According to PBE, Ca4Cu3O7 (space group Immm) has a volume of 12.4 Å³/atom.
According to r2SCAN, KAgO (space group Cmcm) has a magnetic moment of 0.00 μB/atom.
At the r2SCANh level, rock-salt NiO shows a largest atomic moment of 1.65 μB, a magnetisation of 0.00 T and a lead of parallel spins over the best other order of -122 meV per magnetic atom. In the lab, it shows an ordered moment of 2.2 μB (for Ni, 300 K, magnetic X-ray scattering).
According to HSE06, H₂InRb (space group I4/m, No. 87) has a calculated band gap of 2.02 eV.
According to HSE06, FeO₃Pr (space group Pnma, No. 62) (remark: 4f moments left out) has a magnetic moment of 0.00 μB/atom.
According to HSE06, Br₂V (space group R3̄m, No. 166) has a calculated least direct gap of 4.11 eV.
At the r2SCAN level, LaPO4 (space group I41/amd) shows an electronic permittivity by r2SCAN of 3.18.
At the r2SCAN+rVV10 level, KMg₄Sb₃ (space group R3̄m, No. 166) shows a density of 3.47 g/cm³, an energy above competing phases of -2 meV/atom and a cohesive energy of 2.66 eV/atom.